Within HSE06, BaCaGe [Pnma] is found to have a theoretical band gap of 0.7 eV.
SnF₂ [C2/c, No. 15] was studied in r²SCAN, where its net magnetic moment equals 0.0 μB per atom.
LuBC [Cmcm, No. 63] was studied in GGA-PBE, where its volume equals 12 Å³ per atom.
Rb₂PtTe₂ [Immm, No. 71] was studied in r²SCAN+rVV10, where its volume equals 34 Å³ per atom.
Rb₄K₆Tl₅Cl₁₅ [P4/mmm, No. 123] was studied in r²SCAN, of the electrons alone, at long wavelengths, where its birefringence equals 0.074 and its refractive index equals 1.794.
Within GGA-PBEsol, ZrNb3Sn2C2 [P3m1] is found to have a volume of 16 Å³ per atom.
AlGeI₄Br₂ [I-42m, No. 121] was studied in r²SCAN+rVV10, where its formation energy equals -0.4 eV per atom.
RhSn [P21/c] was studied in r²SCAN, where its root-mean-square Fermi velocity equals 3.44 10⁵ m/s.
ordered Ba₀.₅Ca₀.₅Ge₂ [P6/mmm, No. 191] (wavelength: 800, thickness: 10) was studied in GGA-PBEsol, where its chroma C* equals 7, its share of sunlight that a flat surface absorbs equals 41 %, its transmittance of daylight through a film 10 nm thick equals 27 %, its width of the hyperbolic range of photon energy equals 0.00 eV and its contrast of the reflectance between polarisations at 800 nm equals 19 points.
Within HSE06 with spin-orbit coupling, Pb₄Bi₂Se [R-3m, No. 166] is found to have a band gap by HSE06 with spin-orbit coupling of 0.00 eV and a topological band gap by HSE06 of 0.00 eV.
BiSI [Pnma, No. 62] was studied in HSE06+D3, where its volume equals 29 Å³ per atom. As measured, it has a volume of 29.62 Å³/atom (diffraction).
BaTi₂O₅ [C2, No. 5] was studied in HSE06, where its theoretical least direct gap equals 4.21 eV.
Within r²SCAN+rVV10, LuRhSn [P-62m, No. 189] is found to have a formation energy of -1.0 eV per atom.
rock-salt CuCl was studied in r²SCAN+rVV10, where its mean electron effective mass equals 0.28 electron masses. As measured, CuCl (F-43m) has an electron mass of 0.43 m_e.
Within r²SCAN, Ni₄AlB₄ [Immm, No. 71] is found to have a density of 6.54 g/cm³, an energy above competing phases of 84 meV/atom, a cohesive energy of 5.45 eV/atom and a states at Fermi level of 0.24 per eV per atom.
YIr3Ga2 [P6mm] was studied in r²SCAN, where its net magnetic moment equals 0.0 μB per atom.